DFT results

Calculations on Er2MnS4 in P21 with DFT-PBE yield a volume of 21 Å³/atom. With DFT-r2SCAN, we obtain for KRbInAgCl6 in F-43m (remark: doubtful) a hole mass (harmonic mean over directions) of 0.682 m_e. With DFT-PBE, we obtain for YAgF4 in R-3m an energy of formation of -3.0 eV/atom. With DFT (LDA), we obtain for Pd3Cu in Cmmm a density of states within about 0.2 eV of the Fermi level of 1.097 states/eV per atom. Calculations on Ru2Ir5Co5 in P3m1 ((0001) biaxial strain, ε = -0.75%) with DFT-PBEsol yield a volume of 12 Å³/atom. Experimentally, SrF2 (Fm-3m) has a = 5.792 Å (cubic) and a density of 4.24 g/cm³ (theoretical full density). With DFT-PBE, we obtain for fluorite-type SrF2 a lattice constant a of 5.864 Å, a density of 4.137 g/cm³ and a mean distance to the nearest neighbour of 2.539 Å. Measurements on GdAlO3 (Pnma) find an ordered moment of 6.1 μB (for Gd, below 0.83 of the Néel temperature, neutron diffraction). Calculations on GdAlO3 in P3m1 with PBE+U yield a largest spin moment on one atom of 6.991 μB. Calculations on PbZnSeTe in P3m1 with PET-MAD-S 1.6 (machine-learned potential) yield a volume of 34 Å³/atom. Calculations on CaMgCl4 in C2/m (+1% uniaxial strain parallel to [010]) with PBE+D3(BJ) yield an energy relative to the unstrained cell of 0.371 meV/atom and a uniaxial stress, positive in tension of 0.475 GPa. With DFT-PBE, we obtain for Hf6Co7Ga8Al8 in Fm-3m a net moment of 0.0 μB/atom. With DFT-PBE, we obtain for Heusler TiRu2Al in Fm-3m a lowest optical phonon at the zone centre (negative if imaginary) of 184.2 cm⁻¹. Calculations on CdHgS2 in P3m1 ((0001) biaxial strain, ε = +0.75%) with DFT-PBEsol yield a lowest optical phonon at the zone centre (negative if imaginary) of 32.81 cm⁻¹. Calculations on an isolated sheet of InSbSTe2 with HSEsol (remark: doubtful) yield an electron affinity of 5.3 eV. With DFT-PBEsol, we obtain for Al3PAsSb in P3m1 (-1.5% biaxial strain in the (0001) plane) an energy relative to the unstrained cell of 5.047 meV/atom and a mean in-plane stress, positive in tension of -2.295 GPa. Calculations on W5S6Se4 in Cm with DFT (LDA) yield a calculated band gap of 0.9 eV. With DFT-PBE, we obtain for Sc2InAlN4 in Pmmm (at 10 GPa) a hole mass (harmonic mean over directions) of 0.421 m_e. Calculations on TiGeSi2O8 in P3m1 (at 15 GPa) with DFT-r2SCAN yield a volume of 18 Å³/atom. Calculations on an isolated sheet of MoO2 with revPBE yield a calculated smallest direct gap of 1.687 eV. With vdW-DF-cx, we obtain for TaCr2 in P63/mmc (at 5 GPa) a density of states within about 0.4 eV of the Fermi level of 0.924 states/eV per atom. When RbI (Fm-3m) is measured, the volume is 49.47 Å³/atom (diffraction). Calculations on rock-salt RbI with PBE+D3(BJ) yield a volume of 50 Å³/atom. With DFT (LDA), we obtain for Hg2HfSe4 in I-4 (remark: without LO-TO splitting) a top optical phonon of 236 cm-1. With DFT (LDA), we obtain for Co2Ni5Al7 in P2/m ((010) biaxial strain, ε = +1.2%) a lattice constant a of 6.418 Å, a lattice constant b of 2.764 Å, a lattice constant c of 9.109 Å, a density of 6.234 g/cm³, a mean distance to the nearest neighbour of 2.449 Å and a shortest distance from Al to its first shell of neighbours of 2.437 Å. Calculations on Pt2Co3Ni3 in P4mm (on the lattice of Fe2Co3Ni3) with LAK yield a calculated band gap of 0.0 eV. Calculations on SrGaGeH in P3m1 with DFT-r2SCAN yield a volume of 19 Å³/atom.